Simulation summary

We ran rVV10 on C4H5NO4S in P-1 and found that its atomic volume is 9.9 Å3/atom. Measurements on it find a volume of 10.29 Å³/atom (150 K, diffraction).